First-principles data

Within r²SCAN+rVV10, triclinic C₂₉H₂₉NO₈S₂ (space group P1) is found to have a mean Bader basin volume (C) of 10.0 Å³, a mean Bader basin volume (H) of 6.5 Å³, a mean Bader basin volume (O) of 17.6 Å³, a mean Bader basin volume (N) of 10.6 Å³ and a mean Bader basin volume (S) of 5.6 Å³.
orthorhombic GdF₃ (space group Pnma) was studied in r2SCAN meta-GGA, where its magnetisation equals 1.62 T. Experimentally, GdF3 (Pnma) has a saturation moment per atom of 1.75 μB (powder, 2 K, VSM magnetometry).
Within HSE06 hybrid DFT, monoclinic La₄BBrCl₄ (space group C2/m) is found to have a computed band gap of 0.00 eV.
Tb2Ru2O7 (space group Fd-3m) was studied in r2SCAN meta-GGA, where its largest spin moment within a sphere without 4f moments equals 1.17 μB.
orthorhombic YThOsGa (space group Amm2) was studied in r2SCAN meta-GGA, where its electrons per atom (filled shells, Y 4d) equals 1.9, its band centre from the Fermi level (filled shells, Y 4d) equals -1.81 eV, its electrons per atom (filled shells, Th 6d) equals 2.8, its band centre from the Fermi level (filled shells, Th 6d) equals -2.36 eV, its electrons per atom (filled shells, Th 5f) equals 0.6 and its band centre from the Fermi level (filled shells, Th 5f) equals -1.48 eV.
Within r2SCAN meta-GGA, orthorhombic WRu₅ (space group Amm2) is found to have a resistivity times mean free path along worst axis of 10.7 ×10⁻¹⁶ Ω m².
triclinic LaMnC (space group P1̄) was studied in r2SCAN meta-GGA, where its mean Bader charge (La) equals 1.31 e, its mean Bader charge (Mn) equals 0.36 e and its mean Bader charge (C) equals -1.66 e.
Within r2SCAN meta-GGA, tetragonal PtCu₂Zn (space group P4/mmm) is found to have an elastic constant (C11) of 244 GPa, an elastic constant (C12) of 150 GPa, an elastic constant (C13) of 148 GPa, an elastic constant (C33) of 242 GPa, an elastic constant (C44) of 102 GPa and an elastic constant (C66) of 88.6 GPa.
Within r2SCAN meta-GGA, LaRh3BAs (space group Cmcm) is found to have an interband ε2 (3 eV) of 14 and an interband ε2 (5 eV) of 8.0.
tetragonal NiZnGe (space group I4/mmm) was studied in r2SCAN meta-GGA, where its wavelength (dip in reflectance) equals 720 nm and its reflectance (dip in reflectance) equals 57 %.
Within r2SCAN meta-GGA, MnFeAlS4 (space group P4122) is found to have a field gradient Vzz (Mn) of 0.159 ×10²¹ V/m², a field gradient's asymmetry (Mn) of 0.60, a quadrupole coupling size (Mn) of 1.27 MHz, a highest NQR line (Mn) of 0.358 MHz, a field gradient Vzz (Fe) of -0.90 ×10²¹ V/m² and a field gradient's asymmetry (Fe) of 0.73.
The 99Ru Mössbauer spectrum of Mn5Ru3 (space group Cmmm) was studied in r2SCAN meta-GGA, where its mean isomer shift against Ru metal equals -0.05 mm/s.